With r2SCAN+rVV10, we obtain for iron-site gallium in LiFeMoO<sub>4</sub>Cl (P2<sub>1</sub>/m, monoclinic) (1-in-4 replacement) a total magnetization of the cell of 11 μ_B and a largest single-site spin moment (m<sub>max</sub>) of 3.385 μ_B.

Calculations on a La<sub>3</sub>Pd(100) slab (Pnma, orthorhombic) (film 10.8 angstroms in thickness) with r2SCAN+SOC yield a WF of 2.92 eV.

Calculations on selenium-site chlorine (next to 5 Ag and 1 Te) in Ag<sub>4</sub>TeSe<sub>5</sub> (I4/m, tetragonal) (1-in-15 replacement) with r2SCAN yield a length of lattice vector a of 8.888 Å, a lattice constant c of 5.575 Å, an average distance from the impurity site to the 6 nearest atoms of 2.865 Å and a change in average atomic volume of 0.783 %.

With HSE06, we obtain for a Mg<sub>2</sub>Rh<sub>3</sub>Ge<sub>2</sub>(10-11) slab (R-3m, rhombohedral) (film 10.9 angstroms in thickness) a theoretical E<sub>g</sub> of 0.00 eV.

Calculations on a neutral Mg vacancy in Mg2RuGa3 (R-3m) (24-atom cell, from the pure elements) with HSE06 (remark: doubtful: it includes the strain energy of another functional's geometry) yield a defect formation energy of 1.44 eV.

Calculations on Sr<sub>3</sub>Rh<sub>8</sub>B<sub>6</sub> (Fmmm, orthorhombic) with r2SCAN+SOC yield a N(E) within ~0.4 eV of E<sub>F</sub> of 0.262 states/eV per atom.

When NiSi (Pnma) is measured, the work function is 4.82 eV. With optPBE-vdW, we obtain for an epsilon-FeSi-type NiSi(001) slab (film 8.9 angstroms in thickness) a WF of 4.90 eV.

When Bi2GeO5 (Cmc21) is measured, the volume is 14.46 Å³/atom (diffraction). Calculations on Bi<sub>2</sub>GeO<sub>5</sub> (Cmc2<sub>1</sub>, orthorhombic) with MACE-MPA-0+D3(BJ) (machine-learned potential) yield an average volume per atom of 14.7 Å3/atom.

With r2SCAN+D3(BJ), we obtain for a 2D form of InSiS<sub>3</sub> (C2/m, monoclinic) (N = 2 layers) a harmonic average of the effective mass of holes over crystal directions of 0.877 mₑ.

With optB88-vdW, we obtain for Cs<sub>2</sub>TcFCl<sub>5</sub> (I4mm, tetragonal) (remark: doubtful: the average over energy may be far from the value at the Fermi level itself, and can even change the other way) a N(E) within ~0.4 eV of E<sub>F</sub> of 0.906 states/eV per atom.

With mBEEF, we obtain for a neutral lanthanum-on-platinum antisite defect (site 1 of 3) in La<sub>2</sub>Pt<sub>4</sub>GeSi<sub>3</sub> (P-4m2, tetragonal) (pure-element reservoirs, 30-atom supercell) (remark: doubtful: it includes the strain energy of another functional's geometry) a defect formation energy of 2.32 eV.

With WC, we obtain for the (110) surface of KNaPdSe2 (Cmc21) (7.1 Å film) an E<sub>vac</sub> − E<sub>CBM</sub> of 3.00 eV.

With PBEsol, we obtain for a neutral iridium monovacancy in MgScIrPt (P4mm, tetragonal) (32-atom supercell) a N(E) within ~0.4 eV of E<sub>F</sub> of 0.305 states/eV per atom.

With HISS, we obtain for a V<sub>5</sub>S<sub>4</sub>(101) slab (I4/m, tetragonal) (film 5.9 angstroms in thickness) a WF of 3.83 eV.

With r2SCAN, we obtain for selenium-site chlorine in K<sub>2</sub>Sc<sub>2</sub>Bi<sub>2</sub>Se (I4/mmm, tetragonal) (1-in-5 replacement) a N(E) within ~0.4 eV of E<sub>F</sub> of 0.241 states/eV per atom.

With r2SCAN, we obtain for a TaMn<sub>2</sub>Co<sub>3</sub>(010) slab (Cmmm, orthorhombic) (film 18.5 angstroms in thickness) a theoretical E<sub>g</sub> of 0.00 eV.

Calculations on a neutral indium monovacancy (13-fold site) in Zr<sub>4</sub>MoIn<sub>3</sub> (P4/mmm, tetragonal) (32-atom supercell) with HSE06 yield a N(E) within ~0.4 eV of E<sub>F</sub> of 0.459 states/eV per atom.

With LDA, we obtain for a Pb<sub>3</sub>SnSe<sub>2</sub>Te<sub>2</sub>(010) slab (Cm, monoclinic) (film 4.4 angstroms in thickness) (remark: doubtful: it includes the strain energy of another functional's geometry) a surface energy of 0.33 J/m^2.

Calculations on the (11-20) surface of KBiSSe (R3m) (10.4 Å film) with r2SCAN+rVV10 yield an ionisation energy of 4.66 eV.

Calculations on BaSrCuO3 (C2/c) with PBEsol+DMFT yield a largest screened d-shell local moment in the paramagnetic phase of 0.112 μ_B, a largest instantaneous d-electron local moment of 0.718 μ_B and a quasiparticle mass enhancement of 1.364.

With r2SCAN, we obtain for Ag3Pd3InSb (Imm2) a formation energy from the elements of -0.21 eV/atom.

Calculations on the (110) surface of Mg2Rh3In (P4/mmm) (8.9 Å film) with r2SCAN yield a N(E) within ~0.2 eV of E<sub>F</sub> of 0.518 states/eV per atom.

With r2SCAN+rVV10, we obtain for oxygen-site germanium (1-fold site) in tetragonal PbTiO<sub>3</sub> (P4mm, tetragonal) (1-in-18 replacement) (remark: doubtful) a theoretical widest band gap in the vicinity of the Fermi level of 0.940 eV.

With PBEsol, we obtain for a MgNi<sub>2</sub>Cu<sub>3</sub>(0001) slab (R-3m, rhombohedral) (film 12.5 angstroms in thickness) a WF of 4.22 eV.